crystal  space group  system  method  computed energy gap [eV]  lab value
ordered Al0.25Sc0.25In0.5N  Cm  -  mBJ  2.56  -
Ti2CO  R3m  -  revTPSS  0.00  -
ordered Rb0.5K0.5CdP  P-3m1  -  HSE12  1.26  -
Ge2P2Te5  P-3m1  -  DFT-HSE06  0.40  -
SrPdAl3 intermetallic  I4mm  sheared by +1.12% between the [001] and [110] axes  HISS  0.00  -
SeO2  Pmc21  +2% uniaxial strain along [010]  DD-r2SCANH  6.40  -
Cs2TaOBrF4  I4mm  -  DFT-HSE06  5.40  -
3R-tungsten disulfide  -  -  HLE17  1.35  optical gap 2.07 eV (3R)
copper oxide Cu3O  P6_322  -  DFT-HSE06  0.00  -
platinum disulfide  P6_3mc  lattice parameters set to SnS2 values  rev-vdW-DF2  0.98  unstrained PtS2 (P-3m1): band gap 0.95 eV (layer-type structure)
MnFe2 intermetallic  Cmcm  (100) biaxial strain, ε = +1.2%  DFT-PBEsol  0.00  -
tantalum manganese chromium sulfide TaMnCrS6  Cm  -  HSE12  0.55  -
MnNiIrPt intermetallic  Pmmm  -  DFT-r2SCAN  0.00  -
indium aluminum nitride InAl2N3  P3m1  +1.5% uniaxial strain parallel to [0001]  DFT (LDA)  1.11  -
ordered LiBaP0.5As0.5  P-6m2  -  DFT-HSE06  1.61  -
Cs2KAt3  P-3m1  -  TM  3.13  -
Nb5Hf  C2/m  on the lattice of Nb5V  DFT-r2SCAN  0.00  -
β-CuCNS  P6_3mc  +1% biaxial (10-10) strain at constant perpendicular cell length  DFT-HSE06  3.29  unstrained CuCNS (P63mc): band gap 3.6 eV
Hf4AsC2S  P-6m2  -  DFT-HSE06  0.00  -
Sc2GaAlN4  P2/m  +1% uniaxial strain along [100]  evGW@r2SCAN  2.73  -
silver copper oxide AgCuO2  C2/m  -  SOGGA  0.00  -
HfZr2N  C2  -  DFT (LDA)  0.00  -
barium silver selenide BaAg2Se2  P-3m1  lattice parameters set to SrAg2Se2 values  DFT-HSE06  1.70  -
LaAuS2  Pnnm  -  DFT-HSE06  2.42  -